MACE-MPA-0 (machine-learned potential) run on rocksalt yttrium monophosphide finished: mean atomic volume = 22.8 Å³ per atom [experimental value: volume 22.57 Å³/atom (diffraction)]
optB88-vdW run on GeSiTi₂ [Pmmm, no. 47], under 15 GPa finished: mean atomic volume = 14.0 Å³ per atom
GFN1-xTB (tight binding) run on GaN (gallium(III) nitride), +1% [11̄00] uniaxial strain finished: mean atomic volume = 13.0 Å³ per atom [experimental value: unstrained GaN (P63mc): volume 11.52 Å³/atom (diffraction)]
DFT (PBE) run on SrMgCuSb₂ (strontium magnesium copper antimonide) [P3m1, no. 156] finished: mean atomic volume = 28.1 Å³ per atom
DFT (PBEsol) run on HfTi₃O₈ (hafnium titanium oxide) [C222, no. 21] finished: mean atomic volume = 12.0 Å³ per atom
Stillinger-Weber (force field) run on CdHgSe₂ (cadmium mercury selenide) [P4̄m2, no. 115], -1% (001) biaxial strain finished: mean atomic volume = 27.6 Å³ per atom
SevenNet-0 (machine-learned potential) run on Ti-Ta compound TiTa [Cmmm, no. 65], +1% (001) biaxial strain finished: mean atomic volume = 17.8 Å³ per atom
DFT (PBE) run on cubic hafnium dioxide finished: mean atomic volume = 11.0 Å³ per atom [experimental value: volume 11.15 Å³/atom (diffraction)]
DFT (PBEsol) run on wurtzite boron arsenide, +2.4% (0001) biaxial strain finished: mean atomic volume = 14.2 Å³ per atom [experimental value: unstrained BAs (F-43m): volume 13.63 Å³/atom (diffraction)]
DFT (r2SCAN) run on BiGe₂LiO₆ [P4/mmm, no. 123], under 9 GPa finished: mean atomic volume = 10.1 Å³ per atom
DFT (PBEsol) run on Sb (antimony) [Pm3̄m, no. 221], under 0.5 GPa finished: mean atomic volume = 28.5 Å³ per atom [experimental value: Sb (Pm-3m) at ambient pressure: volume 31.55 Å³/atom (diffraction)]
DFT (PBEsol) run on Ga₃AlAs₄ (gallium aluminum arsenide) [Cm, no. 8], +3% [001] uniaxial strain finished: mean atomic volume = 23.3 Å³ per atom
DFT (PBEsol) run on GeN₈Si₅ [Pm, no. 6], -1% (010) biaxial strain finished: mean atomic volume = 10.6 Å³ per atom
PBE+D3(BJ) run on PbSi4C7 [P-6] finished: mean atomic volume = 13.5 Å³ per atom
SevenNet-0 (machine-learned potential) run on CGe₂Si₂Ta [P3m1, no. 156], under 6 GPa finished: mean atomic volume = 14.8 Å³ per atom
DFT (PBE) run on Al (aluminum) [I4/mmm, no. 139] finished: mean atomic volume = 17.0 Å³ per atom [experimental value: Al (Fm-3m): volume 16.60 Å³/atom (diffraction)]